Computed values

r2SCAN gives ZrFe2CP in Cmcm a cell volume per atom of 12 Å³ per atom. r2SCAN predicts that CuAlS2 in Pmc21 has a cell volume per atom of 18 Å³ per atom. As measured, CuAlS2 (I-42d) has a volume of 18.38 Å³/atom (diffraction). r2SCAN gives orthorhombic Fe4 Ir1 Re1 in Cmmm, orthorhombic a cell volume per atom of 13 Å³ per atom. rev-vdW-DF2 gives monoclinic I16 Pb7 Zn1 in Cm, monoclinic (nonmagnetic calculation) a cell volume per atom of 42 Å³ per atom. r2SCAN gives hexagonal F1 La1 Te1 in P6₃/mmc, hexagonal a cell volume per atom of 24 Å³ per atom. r2SCAN gives CdUO4 in R-3m a cell volume per atom of 13 Å³ per atom. Experiment gives CdUO4 (Cmmm) a volume of 14.09 Å³/atom (diffraction). r2SCAN predicts that trigonal Cs4 F7 Li3 in P321, trigonal has a cell volume per atom of 23 Å³ per atom. r2SCAN gives monoclinic Ag2 Au3 S4 Se1 in C2/m, monoclinic a cell volume per atom of 22 Å³ per atom. r2SCAN+U gives BiMnSbO6 in P312 a cell volume per atom of 13 Å³ per atom. r2SCAN predicts that tetragonal Ca1 Pt1 Si3 in I4mm, tetragonal has a cell volume per atom of 18 Å³ per atom. r2SCAN gives cubic Os2 Zr1 in Fd-3m, cubic (nonmagnetic calculation) a cell volume per atom of 17 Å³ per atom. In the lab, Os2 Zr1 (P63/mmc) shows a volume of 16.57 Å³/atom (diffraction). optB86b-vdW predicts that trigonal Se1 Te1 Zr1 in P3m1, trigonal has a cell volume per atom of 28 Å³ per atom. r2SCAN+rVV10 predicts that orthorhombic Ba8 Ge8 H3 in Cmm2, orthorhombic has a cell volume per atom of 28 Å³ per atom. r2SCAN+rVV10 gives In2ThI6 in P21/c a cell volume per atom of 42 Å³ per atom. r2SCAN predicts that ThMoB4 in Cmmm has a cell volume per atom of 11 Å³ per atom. In experiments on it, the volume is 11.35 Å³/atom (diffraction). r2SCAN predicts that rhombohedral Be2 Cu1 F1 O2 in R-3m, rhombohedral has a cell volume per atom of 8 Å³ per atom. LDA gives orthorhombic Pd1 Y1 in Cmcm, orthorhombic a cell volume per atom of 21 Å³ per atom. r2SCAN+rVV10 predicts that orthorhombic Ca1 H1 Ni1 Si1 in Pnma, orthorhombic has a cell volume per atom of 14 Å³ per atom. r2SCAN+D4 predicts that ThCBr in C2/m has a cell volume per atom of 24 Å³ per atom. r2SCAN gives tetragonal Cu2 In1 Sc2 in P4/mbm, tetragonal a cell volume per atom of 18 Å³ per atom. r2SCAN predicts that rhombohedral Cu4 Rb1 Sn2 in R-3m, rhombohedral has a cell volume per atom of 22 Å³ per atom. r2SCAN predicts that tetragonal Au1 Ga1 Pd1 Zn1 in P4/nmm, tetragonal has a cell volume per atom of 15 Å³ per atom. r2SCAN+rVV10 gives KAs2F7 in P21/c a cell volume per atom of 15 Å³ per atom. r2SCAN predicts that orthorhombic Ba1 C2 Ni1 in Amm2, orthorhombic has a cell volume per atom of 16 Å³ per atom.